{"formula": "orthorhombic Ca4O10Zr3", "sg": "Pbca, no. 61", "case": "(001) face", "xc": "r2SCAN meta-GGA", "surface energy per unit area [J/m^2]": 1.0}
{"formula": "NaCu5O2(SeO3)2Cl3", "sg": "Pnma", "xc": "r²SCAN+U", "maximum magnetic moment on an individual atom [μB]": 0.69, "net magnetization [T]": 0.00, "energetic preference for ferromagnetism over the lowest-lying alternative ordering [meV per magnetic atom]": -8}
{"formula": "monoclinic BaCu2O10PtSr2Y2", "sg": "Cm, no. 8", "case": "temperature: 300", "xc": "Boltzmann equation in PET-OMat, on a structure that the potential relaxed and DFT didn't", "remark": "without scattering by spins", "average phonon thermal conductivity at 300 K from Boltzmann transport with an ML potential [W/m-K]": 1.40, "maximum directional lattice thermal conductivity κ_lat at T = 300 K (BTE with MLIP force constants) [W/m-K]": 1.75, "lattice thermal conductivity along the least conductive direction at 300 K (BTE, machine-learned potential) [W/m-K]": 1.00, "max-to-min anisotropy ratio of the phonon thermal conductivity at 300 K from BTE calculations with a machine-learned force field": 1.74, "isotropic average of κ_l at 300 K in the absence of isotopic disorder (MLFF-based Boltzmann transport calculation) [W/m-K]": 1.41, "a-axis lattice thermal conductivity at 300 K (BTE, machine-learned potential) [W/m-K]": 1.34}
{"formula": "SrNi2P4", "sg": "Fddd", "case": "(013) surface, no spin", "xc": "r2SCAN meta-GGA", "surface energy per unit area [J/m^2]": 0.8}
{"formula": "orthorhombic ordered Ba0.5Ca0.5F2", "sg": "Cmc2_1, no. 36", "xc": "HSE06 hybrid DFT", "calculated lowest direct bandgap [eV]": 8.53}
{"formula": "tetragonal Ni2ScSi2", "sg": "I4/mmm, no. 139", "xc": "DFT (PBEsol)", "intrinsic (phonon-limited) resistivity along the easy transport direction at 300 K [uOhm cm]": 10.54, "ratio of the largest to the smallest principal resistivity": 1.86, "electron-phonon resistivity at 77 K in the Ziman approximation [uOhm cm]": 1.93, "phonon-limited temperature coefficient of resistivity α (300 K) [% per K]": 0.386, "Drude scattering time τ at 300 K [fs]": 12.6, "DFT-PBEsol intraband plasma frequency [eV]": 5.06}
{"formula": "monoclinic In3LaS6", "sg": "P2_1/m, no. 11", "xc": "r²SCAN+rVV10", "calculated lowest direct bandgap [eV]": 1.60}
{"formula": "tetragonal Ga3Os", "sg": "P4_2/mnm, no. 136", "xc": "HSE06 hybrid DFT", "calculated lowest direct bandgap [eV]": 1.48}
{"formula": "rhombohedral InScTe3", "sg": "R3m, no. 160", "case": "temperature: 300", "xc": "HSE06+D3", "maximum directional lattice thermal conductivity κ_lat at T = 300 K (BTE with HSE06 force constants) [W/m-K]": 5.36, "orientation-averaged phonon thermal conductivity at 300 K excluding phonon-isotope scattering (BTE with the HSE06 hybrid functional) [W/m-K]": 4.37, "4-phonon scattering normalised by total scattering for heat-transporting modes at 300 K (phonon Boltzmann equation, HSE06 hybrid DFT) [%]": 11.4, "phonon mean free path at which the normalized cumulative κ_L reaches 0.5 (BTE with HSE06, T = 300 K) [nm]": 37.4, "300 K lattice thermal conductivity (LTC) along a from the Peierls–Boltzmann equation using HSE06 [W/m-K]": 5.36, "κ_ph,b (300 K, HSE06 BTE) [W/m-K]": 5.36}
{"formula": "orthorhombic AsCu3Se4", "sg": "Pmn2_1, no. 31", "xc": "r²SCANh", "formation enthalpy [eV per atom]": -0.2, "experiment": "AsCu3Se4 (I-42m): formation enthalpy -150 kJ/mol (at 298 K, by electromotive force measurements)"}
{"formula": "hexagonal C2CrTi", "sg": "P6_3/mmc, no. 194", "case": "(10-10) face, no spin", "xc": "DFT (PBEsol)", "work function φ [eV]": 4.0}
{"formula": "monoclinic GaNa3S3", "sg": "P2_1/c, no. 14", "xc": "HSE06 hybrid DFT", "calculated lowest direct bandgap [eV]": 4.04, "calculated E_gap with SO coupling [eV]": 3.98}